crystal	space group	case	method	remark	result	measured
ReTiS<sub>4</sub>	P-3m1	-	LDA	doubtful: it includes the strain energy of another functional's geometry	enthalpy of formation -0.89 eV/atom	-
OsLa<sub>5</sub>Se<sub>4</sub>	I4/m	-	PET-OMat-S (machine-learned potential)	-	lowest zone-centre optic mode frequency (negative when imaginary) 69.85 cm^-1	-
Na<sub>4</sub>C<sub>4</sub>P<sub>3</sub>N	Fmm2	C2 order	HSE06	-	computed band gap 3.73 eV	-
Mn6Al5Ge	Cmmm	-	PET-OMat-S (machine-learned potential)	-	enthalpy of formation -0.22 eV/atom	-
zinc(II) selenide (ZnSe)	P6<sub>3</sub>/mmc	-	r2SCAN+D3(BJ)	-	V/N 18.6 A^3/atom	ZnSe (F-43m): volume 22.76 Å³/atom (diffraction)
Ni<sub>4</sub>Pt<sub>5</sub>	C2/m	-	mBEEF	doubtful: it includes the strain energy of another functional's geometry	enthalpy of formation -0.13 eV/atom	-
Co2Sn3	P-3m1	-	PBEsol+DMFT	-	largest persistent d-electron local moment in the paramagnet 0.121 μ_B; largest instantaneous d-shell magnetic moment 1.342 μ_B; quasiparticle mass enhancement 1.325	-
PbGe3Te4	R3m	at 1 GPa	PET-OMat-S (machine-learned potential)	-	V/N 30.2 A^3/atom	-